Calculated properties

[PET-OMat-S (machine-learned potential)] CuMnF₄ (space group Cmmm): cell volume per atom = 13 Å^3/atom
[PBE+U] PbCoKO₄ (space group Pnma): formation energy from the elements = -1.4 eV atom⁻¹
[GFN1-xTB (tight binding)] Si (space group Ia-3): cell volume per atom = 20 Å^3/atom [experimental value: volume 18.26 Å³/atom (diffraction)]
[r²SCAN] RuNiAl2 (space group P4/mmm), -0.8% uniaxial strain along [001]: computed E_gap = 0.0 eV
[GGA-PBE] TiHfSi₄ (space group Amm2), -1% uniaxial strain along [001] (remark: doubtful: the average over energy may be far from the value at the Fermi level itself, and can even change the other way): DOS near EF (about ±0.2 eV) = 0.242 states/eV per atom
[GGA-PBEsol] CuMgH₃F (space group Amm2): formation energy from the elements = -0.6 eV atom⁻¹
[MACE-MPA-0 (machine-learned potential)] MgNaHBr₂ (space group Pmmm) (remark: without LO-TO splitting): maximum zone-center phonon frequency (no LO-TO splitting) = 1451 cm⁻¹
[r²SCAN] Sc₂AgNaTe₂Se₂ (space group P4/mmm), +3.6% shear strain between [110] and [001]: DOS near EF (about ±0.2 eV) = 0.222 states/eV per atom, ΔE vs. the undeformed cell = 2.271 meV per atom, shear stress = 0.843 GPa
[MACE-MPA-0 (machine-learned potential)] VTiO₄ (space group P2₁/m): minimum optical phonon frequency ω_min at the Γ point (imaginary modes negative) = 34.27 cm⁻¹
[LDA] NiAs-type titanium arsenide (space group P6₃/mmc): cell volume per atom = 17 Å^3/atom
[r²SCAN] Al₄InAsSb₄ (space group R3m) (remark: doubtful: it includes the strain energy of another functional's geometry): formation energy from the elements = -0.3 eV atom⁻¹
[MACE-MPA-0 (machine-learned potential)] AlGaInSb₃ (space group P3m1), +3.6% uniaxial strain along [11-20], other dimensions held (remark: without LO-TO splitting): maximum zone-center phonon frequency (no LO-TO splitting) = 277 cm⁻¹
[r²SCAN] Ga5AlP5Sb (space group P3m1): Voigt–Reuss–Hill shear modulus = 50.05 GPa, VRH Young's modulus = 124.2 GPa, elastic stiffness constant C11 = 152.6 GPa, elastic stiffness constant C12 = 49.20 GPa, elastic stiffness constant C13 = 32.60 GPa, elastic stiffness constant C33 = 183.6 GPa
[GGA-PBE] stannite-type CZTSe, +1.5% biaxial strain in the (100) plane, other dimensions held: minimum optical phonon frequency ω_min at the Γ point (imaginary modes negative) = 59.46 cm⁻¹
[r²SCAN] MoSi2-type CuHf₂ (space group I4/mmm), -0.8% biaxial strain in the (001) plane (remark: without LO-TO splitting): maximum zone-center phonon frequency (no LO-TO splitting) = 163 cm⁻¹
[GGA-PBE] MnNa₆As₄ (space group P6₃mc): net magnetic moment μ = 0.1 Bohr magnetons per atom
[PBE+D3(BJ)] In₂TeSe (space group Cm), -2.4% biaxial strain in the (001) plane: longest In–X distance (X = first-shell neighbor) = 2.828 angstrom, strain component in the direction normal to (001) = 1.804 %
[PET-MAD-S 1.6 (machine-learned potential)] Zn2BNbAs4 (space group I-4): elastic stiffness constant C44 = 33.38 GPa
[CHGNet 0.3.0 (machine-learned potential)] W₂CoMnO₈ (space group P2), -1.5% uniaxial strain along [001]: ΔE vs. the undeformed cell = 0.952 meV per atom, uniaxial stress (tension positive) = -1.678 GPa
[SevenNet-l3i5 (machine-learned potential)] AgInAu₄ (space group R3), +2% biaxial strain in the (0001) plane, other dimensions held: ΔE vs. the undeformed cell = 9.311 meV per atom, average in-plane stress (tensile positive) = 3.741 GPa
[r²SCAN] rhodium trifluoride (space group R3̄c): direction-averaged hole mass mh (harmonic mean) = 2.766 mₑ
[revPBE] WV3Se2Te6 (space group P3m1) (remark: doubtful: it includes the strain energy of another functional's geometry): formation energy from the elements = -0.3 eV atom⁻¹
[GGA-PBE] InNi₂LiF₈ (space group I422): cell volume per atom = 11 Å^3/atom
[SevenNet-l3i5 (machine-learned potential)] Mo₂WNbTa₂ (space group Cmm2), +0.5% biaxial strain in the (100) plane: ΔE vs. the undeformed cell = 0.638 meV per atom, average in-plane stress (tensile positive) = 1.189 GPa
[GGA-PBEsol] Nb₃TaSe₈ (space group P2/m): cell volume per atom = 21 Å^3/atom
[PET-MAD-S 1.6 (machine-learned potential)] GeF2 (space group P212121) (remark: doubtful: it includes the strain energy of another functional's geometry): relative energy vs. the Pnma polymorph = 0.79 meV per atom
[PBE+SOC] potassium bromide (space group Fm3̄m), on the lattice of KCl: computed E_gap = 4.7 eV [experimental value: unstrained KBr (Fm-3m): band gap 7.6 eV]
[GGA-PBEsol] InGa2ScN4 (space group P3m1), +1% uniaxial strain along [0001], other dimensions held: minimum optical phonon frequency ω_min at the Γ point (imaginary modes negative) = 76.43 cm⁻¹
[vdW-DF2] 1T-titanium ditelluride (space group P3̄m1), -2.4% biaxial strain in the (0001) plane (remark: without LO-TO splitting): maximum zone-center phonon frequency (no LO-TO splitting) = 221 cm⁻¹
[r²SCAN] CdRh₂La₂ (space group P4/mbm): lattice parameter a = 7.758 angstrom, unit-cell parameter c = 3.882 angstrom, ρ_calc = 8.472 g/cc, ⟨dNN⟩ = 2.905 angstrom
[GGA-PBE] Zr₃HfO₈ (space group P4̄m2), -3% uniaxial strain along [001]: cell volume per atom = 11 Å^3/atom
[GGA-PBE] tin(IV) sulfide, atomically thin sheet, on the lattice of WS2: DOS near EF (about ±0.2 eV) = 0.540 states/eV per atom